Simulation summary

compound & space group & case & theory & atomic volume [A^3/atom] & observed \\
\hline
D1a WNi4 & - & -3% biaxial strain in the (110) plane & PBEsol & 10.9 & unstrained WNi4 (I4/m): volume = 11.67 Å³/atom (diffraction) \\
Nb6C5N & P-31m & - & r2SCAN & 11.1 & - \\
CaMnCl6 & R-3 & - & HSE06 & 24.7 & - \\
Mg6SeS2Te3 & P31m & -0.5% biaxial strain in the (0001) plane & MACE-MPA-0+D3(BJ) (machine-learned potential) & 28.1 & - \\
ordered W0.5Mo0.5Co & P4/mmm & - & r2SCAN & 12.8 & - \\
Ce2CuAgO2S2 & P2_1/m & - & SevenNet-l3i5 (machine-learned potential) & 17.2 & - \\
BaGeAs2O8 & C2/m & -1.6% biaxial strain in the (001) plane & PET-OMAD-S+D3(BJ) (machine-learned potential) & 13.4 & - \\
ordered Ta0.6Nb0.4C & Immm & +2.25% biaxial strain in the (010) plane & r2SCAN & 11.6 & - \\
hexagonal YSF & - & - & PBEsol & 19.3 & volume = 19.88 Å³/atom (diffraction) \\
Li7Ga & P-1 & - & HSE06 & 17.8 & - \\
Pb5SnZnSe7 & R3m & at 1.5 GPa & SOGGA11 & 25.9 & - \\
Li2MgPbS4 & I-4 & - & HSE06 & 22.8 & - \\
rock-salt BeO & - & - & PET-OMAD-S (machine-learned potential) & 5.9 & BeO (P63mc): volume = 6.90 Å³/atom (diffraction) \\
C14H8Hg2I4S6 & P-1 & +0.75% biaxial strain in the (001) plane & PET-OMat-S+D3(BJ) (machine-learned potential) & 17.9 & unstrained C14H8Hg2I4S6 (P-1): volume = 17.91 Å³/atom (100 K, diffraction) \\
C4H12Br4FeP & F-43m & - & r2SCAN+D3(BJ) & 15.1 & - \\
Hf3Zr3PtCu & R3 & - & LDA & 18.6 & - \\